Q: What does DFT (PBEsol) give for a two-dimensional (2D) nanosheet of GeSe?
A: The unit-cell edge length a is 3.941 Å, the lattice constant b is 4.054 Å, the mean nearest-neighbour distance is 2.506 Å and the out-of-plane distance between the outermost atoms is 2.649 Å.

Task: estimate the DFT (PBE) result for rhombohedral ordered In$_{0.8}$Ga$_{0.2}$Sb (space group R3m).
Answer: unit-cell edge length a 4.636 Å, c-axis lattice parameter 56.78 Å, density 5.364 g/cc and mean nearest-neighbour distance 2.817 Å

Task: estimate the DFT (PBEsol) result for tetragonal TiHfCN (space group P4/mmm) (+0.8% strain applied along the [001] axis).
Answer: unit-cell edge length a 3.148 Å, c-axis lattice parameter 4.405 Å, density 9.604 g/cc, mean nearest-neighbour distance 2.202 Å, shortest Hf–neighbor distance in the first coordination shell 2.202 Å and longest Hf–X distance (X = first-shell neighbor) 2.226 Å

Q: What does DFT (PBEsol) give for monoclinic ordered Sn$_{0.25}$Si$_{0.75}$O$_2$ (space group C2)?
A: The unit-cell edge length a is 7.174 Å, the lattice constant b is 7.130 Å, the c-axis lattice parameter is 7.210 Å, the density is 2.980 g/cc, the mean nearest-neighbour distance is 1.660 Å and the β (conventional cell) is 90.32 °.

Q: What does DFT (PBE) give for tetragonal Pb$_3$CdS$_2$Te$_2$ (space group P4/mmm)?
A: The unit-cell edge length a is 4.363 Å, the c-axis lattice parameter is 12.61 Å, the density is 7.286 g/cc and the mean nearest-neighbour distance is 3.083 Å.

Q: What does DFT (PBEsol) give for ZnHfH6 (space group R-3m) (at 20 GPa)?
A: The unit-cell edge length a is 3.179 Å, the c-axis lattice parameter is 15.62 Å, the density is 9.105 g/cc, the mean nearest-neighbour distance is 1.809 Å and the mean Hf-site bond distance (CN = 14) is 2.035 Å.

Task: estimate the DFT (PBE) result for cubic perovskite PbSnO$_3$ (space group Pm$\bar{3}$m).
Answer: unit-cell edge length a 4.129 Å, density 8.820 g/cc and mean nearest-neighbour distance 2.236 Å
When PbSnO3 (phase not stated) is measured, the density is 8.1 g/cm³.

Task: estimate the DFT (PBEsol) result for trigonal InAl$_2$Sb$_3$ (space group P3m1).
Answer: unit-cell edge length a 4.446 Å, c-axis lattice parameter 10.87 Å, density 4.766 g/cc and mean nearest-neighbour distance 2.690 Å

Task: estimate the DFT (PBEsol) result for monoclinic Ba$_2$TiOF$_6$ (space group Cc).
Answer: unit-cell edge length a 11.38 Å, lattice constant b 9.268 Å, c-axis lattice parameter 7.193 Å, density 4.942 g/cc, mean nearest-neighbour distance 2.156 Å and β (conventional cell) 126.7 °
Experimentally, it has a = 11.446, b = 9.304, c = 7.252 Å (diffraction structure refinement, on the paper's own axes).

Q: What does DFT (PBEsol) give for NdVO3 (space group Pm-3m) (at 4.5 GPa)?
A: The unit-cell edge length a is 3.778 Å, the density is 7.489 g/cc, the mean nearest-neighbour distance is 2.045 Å, the shortest Nd–neighbor distance in the first coordination shell is 2.671 Å, the longest Nd–X distance (X = first-shell neighbor) is 2.671 Å and the ΔV/V$_0$ is -2.020 %.
Measurements on NdVO3 (Pm-3m) at ambient pressure find a = 3.89 Å (diffraction). Measurements on NdVO3 (perovskite, Pnma) at ambient pressure find a density of 6.868 g/cm³ (from unit-cell volume).

Task: estimate the DFT (PBEsol) result for cubic Ba$_2$YNbO$_6$ (space group Fm$\bar{3}$m).
Answer: unit-cell edge length a 8.409 Å, density 6.171 g/cc, mean nearest-neighbour distance 2.208 Å, shortest O–neighbor distance in the first coordination shell 1.988 Å and longest O–X distance (X = first-shell neighbor) 2.216 Å
When Ba2YNbO6 (Fm-3m) is measured, a = 8.436 Å and the density is 6.11 g/cm³.

Task: estimate the rev-vdW-DF2 result for HfMoSeTe3 (space group P3m1).
Answer: unit-cell edge length a 3.644 Å, c-axis lattice parameter 13.70 Å, density 7.759 g/cc, mean nearest-neighbour distance 2.742 Å, shortest Hf–neighbor distance in the first coordination shell 2.653 Å and longest Hf–X distance (X = first-shell neighbor) 2.889 Å

Task: estimate the DFT (r2SCAN) result for rhombohedral ordered Sn$_{0.375}$Si$_{0.125}$Ge$_{0.5}$ (space group R3) (biaxially strained by +2% in the (0001) plane).
Answer: unit-cell edge length a 10.49 Å, c-axis lattice parameter 6.356 Å, density 5.545 g/cc, mean nearest-neighbour distance 2.553 Å, shortest Si–neighbor distance in the first coordination shell 2.383 Å and longest Si–X distance (X = first-shell neighbor) 2.601 Å

Task: estimate the DFT (PBEsol) result for trigonal PbSn$_2$SSe$_2$ (space group P$\bar{3}$m1) (biaxially strained by -1.2% in the (11$\bar{2}$0) plane).
Answer: unit-cell edge length a 4.154 Å, c-axis lattice parameter 10.13 Å, density 6.887 g/cc, mean nearest-neighbour distance 2.898 Å, shortest Pb–neighbor distance in the first coordination shell 2.999 Å and longest Pb–X distance (X = first-shell neighbor) 3.028 Å

Task: estimate the DFT (PBEsol) result for SnSiO4 (space group Cmmm) (+2.4% biaxial strain in the (001) plane).
Answer: unit-cell edge length a 6.429 Å, lattice constant b 6.590 Å, c-axis lattice parameter 2.913 Å, density 5.672 g/cc, mean nearest-neighbour distance 1.866 Å and shortest O–neighbor distance in the first coordination shell 1.818 Å

Q: What does DFT (PBEsol) give for GeSi4 (space group R-3m)?
A: The unit-cell edge length a is 3.873 Å, the c-axis lattice parameter is 47.41 Å, the density is 2.993 g/cc and the mean nearest-neighbour distance is 2.360 Å.